Computed values

[r2SCAN+D3(BJ)] trigonal SrRuTeO6 (#149), P = 5 GPa: atomic volume = 13 Å3/atom
[PBEsol] AlB2-type TaB2: atomic volume = 9 Å3/atom; vs experiment: volume 8.90 Å³/atom (diffraction)
[GFN1-xTB (tight binding)] rhombohedral GeSiC2 (#160), uniaxial strain ∥ [0001]: +1%: atomic volume = 12 Å3/atom
[OFR2] tetragonal V3Ta2WC6 (#99): atomic volume = 10 Å3/atom
[r2SCAN] antiperovskite La3AlC: atomic volume = 28 Å3/atom
[MACE-MPA-0 (machine-learned potential)] Mg4SeTe3 (R3m): atomic volume = 32 Å3/atom
[HSEsol] orthorhombic MgIr3 (#44): atomic volume = 14 Å3/atom
[PET-OMAD-S (machine-learned potential)] orthorhombic NbWCN (#31): atomic volume = 11 Å3/atom
[PET-OMat-S (machine-learned potential)] tetragonal EuC2 (#139), (001) in-plane biaxial strain of +1%: atomic volume = 17 Å3/atom; vs experiment: unstrained EuC2 (C2/c): volume 18.70 Å³/atom (298 K, diffraction)
[PBEsol] monoclinic ScNbO4 (#12): atomic volume = 14 Å3/atom
[HSE06] LuNi2B2C (I4/mmm), +1% uniaxial strain along [001]: atomic volume = 10 Å3/atom
[HSE06] NaCl-type GaTe, (001) in-plane biaxial strain of +1.5%: atomic volume = 25 Å3/atom; vs experiment: unstrained GaTe (C2/m): volume 29.94 Å³/atom (diffraction)